{"compound": "MnBO₃", "space_group": "R3̄, No. 148", "method": "MACE-MPA-0 (machine-learned potential)", "volume [Å³ per atom]": 9.5}
{"compound": "ordered ZnGa₀.₅Al₁.₅O₄", "space_group": "Cm, No. 8", "method": "PBE0@PBE", "theoretical band-gap energy [eV]": 4.82}
{"compound": "As₂SiTeO₈", "space_group": "Pm, No. 6", "method": "rev-vdW-DF2", "effective mass of electrons [m0]": 0.85}
{"compound": "CoNiAl₂", "space_group": "P2/m, No. 10", "system": "biaxially strained by -1.5% in the (010) plane", "method": "DFT-PBEsol", "electronic DOS in a window of about ±0.2 eV centered on the Fermi energy [states/eV per atom]": 0.712, "Fermi-surface average of v_F [10⁵ m/s]": 3.440, "spin polarization near the Fermi level [%]": -24.04, "largest single-site spin moment (m_max) [Bohr magnetons]": 0.484, "total energy per atom referenced to zero strain [meV/atom]": 5.227, "mean in-plane stress σ_∥ (positive = tensile) [GPa]": -4.617}
{"compound": "PtCoGeSi", "space_group": "Pm, No. 6", "system": "biaxially strained by +1.5% in the (100) plane", "method": "DFT-PBE", "electronic DOS in a window of about ±0.2 eV centered on the Fermi energy [states/eV per atom]": 0.210}
{"compound": "Ni3Pb2S2", "space_group": "R-3m", "method": "DFT-PBEsol", "volume [Å³ per atom]": 17.2, "observed": "volume = 17.51 Å³/atom (diffraction)"}
{"compound": "CsCoNO₄", "space_group": "Pna2₁, No. 33", "method": "DFT (r2SCAN)", "largest single-site spin moment (m_max) [Bohr magnetons]": 2.610}
{"compound": "CuAu-I ordered In₀.₅Ga₀.₅As", "method": "PET-OMAD-S (machine-learned potential)", "ΔE_f [eV atom⁻¹]": -0.24}
{"compound": "Cs₂SrV₄O₁₂", "space_group": "P4/mmm, No. 123", "method": "PBE+U", "orientationally averaged effective hole mass (harmonic average) [m0]": 2.718}
{"compound": "Tl₄V₂O₇", "space_group": "P3̄m1, No. 164", "system": "+2% strain applied along the [11̄00] axis", "method": "DFT-PBE", "volume [Å³ per atom]": 19.6, "observed": "unstrained Tl4V2O7 (P-3m1): volume = 18.17 Å³/atom (293 K, diffraction)"}
{"compound": "Zn5STe4", "space_group": "R3m", "method": "DFT-PBEsol", "ΔE_f [eV atom⁻¹]": -0.44}
{"compound": "YAH (YAlO₃)", "method": "PW91", "remark": "doubtful: it includes the strain energy of another functional's geometry", "ΔE_f [eV atom⁻¹]": -3.29, "observed": "YAlO3 (perovskite, Pnma): formation enthalpy = -1813.4 kJ/mol (298 K)"}
{"compound": "In₆P₃AsSb₂", "space_group": "Pm, No. 6", "method": "SevenNet-0 (machine-learned potential)", "remark": "without LO-TO splitting", "top zone-centre optical mode [cm^-1]": 289}
{"compound": "NaCl-type YSe", "method": "DFT-PBEsol", "electronic DOS in a window of about ±0.2 eV centered on the Fermi energy [states/eV per atom]": 0.495, "Fermi-surface average of v_F [10⁵ m/s]": 8.501, "melting temperature T_m [K]": 2264, "observed": "melting point = 2390 K (polycrystal, visual polythermal analysis)"}
{"compound": "ordered CaBr₁.₅Cl₀.₅", "space_group": "Pm, No. 6", "system": "+2.4% strain along [001], no Poisson relaxation", "method": "DFT-PBEsol", "effective mass of electrons [m0]": 0.67}
{"compound": "CdPtF₆", "space_group": "R3̄m, No. 166", "method": "DFT-PBEsol", "lowest optical-branch frequency at the BZ center (negative for an imaginary mode) [cm^-1]": -51.54}
{"compound": "PbZrO₃", "space_group": "Amm2, No. 38", "method": "DFT-PBEsol", "a-axis length [Å]": 4.115, "lattice constant b [Å]": 5.861, "length of lattice vector c [Å]": 5.997, "calculated density [g/cc]": 7.955, "⟨d_NN⟩ [Å]": 2.093, "minimum distance from Zr to its nearest neighbors [Å]": 2.013, "observed": "a = 4.134, b = 5.89, c = 5.897 Å (diffraction, on the paper's own axes); PbZrO3 (Pbam): density = 8.3 g/cm³"}
{"compound": "Cu₂CdSnO₄", "space_group": "C2/m, No. 12", "system": "biaxially strained by -2% in the (001) plane", "method": "DFT-PBEsol", "remark": "doubtful: the gap is so narrow that the bands may be inverted", "orientationally averaged effective hole mass (harmonic average) [m0]": 2.259}
{"compound": "rocksalt InN", "system": "in the unit cell of ScN", "method": "DFT-PBE", "theoretical band-gap energy [eV]": 0.90, "observed": "unstrained InN (P63mc): band gap = 0.7 eV (approximate)"}
{"compound": "InGaTe2", "system": "sheet", "method": "PBE0@PBE", "remark": "doubtful", "electron affinity χ [eV]": 3.36}
{"compound": "ordered Hf₀.₂₅Zr₀.₅Ti₀.₂₅O₂", "space_group": "P2, No. 3", "method": "GW (G0W0 from PBE)", "theoretical smallest direct gap [eV]": 4.721}
{"compound": "cotunnite-type SnCl₂", "system": "biaxially strained by +1.5% in the (100) plane", "method": "HSE06@PBE", "theoretical smallest direct gap [eV]": 4.250, "observed": "unstrained SnCl2 (Pnma): band gap = 3.9 eV (300 K, diffuse reflectance)"}
{"compound": "Li2Al2SiGe3O12", "space_group": "P1", "method": "HSE06@PBE", "theoretical smallest direct gap [eV]": 5.580}
{"compound": "Al₃B₂As₃N₂", "space_group": "R3m, No. 160", "system": "4 GPa", "method": "DFT-PBE", "volume [Å³ per atom]": 13.9}
{"compound": "WVO₄", "space_group": "P2/m, No. 10", "method": "DFT-PBE", "volume [Å³ per atom]": 10.8}
{"compound": "hcp Ir", "space_group": "P63/mmc", "method": "SevenNet-0 (machine-learned potential)", "lowest optical-branch frequency at the BZ center (negative for an imaginary mode) [cm^-1]": 68.68}
{"compound": "Ta₆AlSiC₄", "space_group": "P6̄m2, No. 187", "method": "PET-OMat-S (machine-learned potential)", "lowest optical-branch frequency at the BZ center (negative for an imaginary mode) [cm^-1]": 52.83}
{"compound": "Hg4SeTe3", "space_group": "P-43m", "method": "DFT-PBE", "a-axis length [Å]": 6.562, "calculated density [g/cc]": 7.429, "⟨d_NN⟩ [Å]": 2.800, "minimum distance from Se to its nearest neighbors [Å]": 2.758, "distance from selenium to the furthest atom in its first coordination sphere [Å]": 2.758}
{"compound": "YNbO₄", "space_group": "P2/c, No. 13", "system": "biaxially strained by +1% in the (010) plane", "method": "DFT-PBEsol", "static relative permittivity": 17.6}
{"compound": "byströmite (MgSb₂O₆)", "system": "biaxially strained by -1.5% in the (001) plane", "method": "PBE0@PBE", "theoretical band-gap energy [eV]": 3.62, "observed": "unstrained MgSb2O6 (P42/mnm): band gap = 4.05 eV (powder, UV-vis diffuse reflectance)"}
{"compound": "FeNiTi2O6", "space_group": "R3", "method": "DFT-PBE", "ΔE_f [eV atom⁻¹]": -2.15}
{"compound": "MnTiO₂Br₂", "space_group": "Pmm2, No. 25", "system": "in the unit cell of MnZrO₂Br₂", "method": "rev-vdW-DF2", "largest single-site spin moment (m_max) [Bohr magnetons]": 4.246}